We ran optPBE-vdW on HgCP2 (space group P21/c) and found that its mean atomic volume is 25.3 A^3/atom.

We ran HSE on rhombohedral O6 Sc1 V3 (space group R3, no. 146) and found that its mean atomic volume is 10.5 A^3/atom.

We ran SevenNet-l3i5 (machine-learned potential) on Mg2Ni3Si (space group R-3m) and found that its mean atomic volume is 13.2 A^3/atom.

When monoclinic Ba1 Pd2 Sn2 (space group C2/m, no. 12) (under uniaxial strain of +0.8% in the [100] direction) is calculated with HSE, the mean atomic volume is 25.4 A^3/atom.

When trigonal Mg2 Se5 Te1 Zn4 (space group P3, no. 143) is calculated with r²SCANh+SOC, the mean atomic volume is 24.8 A^3/atom.

When PbSbO2I (space group I4mm) is calculated with GGA-PBEsol, the mean atomic volume is 20.8 A^3/atom.

We ran PET-OMat-S (machine-learned potential) on monoclinic Ga2 S1 Te2 (space group Cc, no. 9) and found that its mean atomic volume is 31.4 A^3/atom.

Experiment gives SrS (Fm-3m) a volume of 27.26 Å³/atom (diffraction). We ran GGA-PBEsol on rock salt SrS and found that its mean atomic volume is 26.7 A^3/atom.

We ran GGA-PBEsol on tetragonal Cl6 Nb1 V1 (space group I4/mmm, no. 139) (remark: not the ground state) and found that its mean atomic volume is 27.0 A^3/atom.

When AgF (Fm-3m) is measured, the volume is 14.89 Å³/atom (diffraction). When AgF (space group I4/mmm) is calculated with r²SCAN+rVV10, the mean atomic volume is 15.0 A^3/atom.

In the lab, unstrained Ir (Fm-3m) shows a volume of 14.15 Å³/atom (diffraction). We ran rMS-RPBEl on fcc Ir (space group Fm-3m) (+1.6% uniaxial strain along [110]) and found that its mean atomic volume is 14.1 A^3/atom.

When cubic Al1 Ir1 Rh1 Zn1 (space group F4̄3m, no. 216) is calculated with OFR2, the mean atomic volume is 13.3 A^3/atom.

We ran GGA-PBEsol on rhombohedral Hg4 Mg1 Se1 Te4 (space group R3m, no. 160) and found that its mean atomic volume is 33.1 A^3/atom.

We ran r²SCAN on InGe2Sb (space group I-42d) and found that its mean atomic volume is 29.1 A^3/atom.

We ran r²SCAN on TiIrCoAl (space group F-43m) (at 16 GPa) and found that its mean atomic volume is 12.6 A^3/atom.

We ran GGA-PBEsol on tetragonal Au1 In2 Rh1 (space group P4/mmm, no. 123) and found that its mean atomic volume is 17.7 A^3/atom.

In the lab, Ba2 Bi1 In1 S5 (Cmc21) shows a volume of 27.36 Å³/atom (293 K, diffraction). We ran GGA-PBEsol on orthorhombic Ba2 Bi1 In1 S5 (space group Cmc2₁, no. 36) and found that its mean atomic volume is 26.5 A^3/atom.

When rhombohedral B2 Ca1 Ge1 O6 (space group R3̄, no. 148) is calculated with r²SCAN+rVV10, the mean atomic volume is 9.9 A^3/atom.

We ran PET-OMAD-S (machine-learned potential) on hexagonal Ag1 Cu2 Ta1 (space group P6̄m2, no. 187) and found that its mean atomic volume is 14.6 A^3/atom.

In the lab, NiTiO3 (R-3) shows a volume of 10.08 Å³/atom (diffraction). When ilmenite-type NiTiO₃ is calculated with SevenNet-l3i5 (machine-learned potential) (remark: not the ground state), the mean atomic volume is 10.4 A^3/atom.

In the lab, CaSnO3 (Pm-3m) shows a volume of 10.97 Å³/atom (diffraction). When cubic perovskite CaSnO₃ (space group Pm3̄m, no. 221) is calculated with LDA, the mean atomic volume is 12.6 A^3/atom.

We ran r²SCAN on In5Br3I2 (space group C2/m) and found that its mean atomic volume is 38.7 A^3/atom.

We ran r²SCAN+D3(BJ)-ATM on orthorhombic Cl2 Ge1 (space group Pnma, no. 62) and found that its mean atomic volume is 29.8 A^3/atom.

We ran MS-B86bl on tetragonal In2 Pd3 Zn1 (space group P4/mmm, no. 123) and found that its mean atomic volume is 16.3 A^3/atom.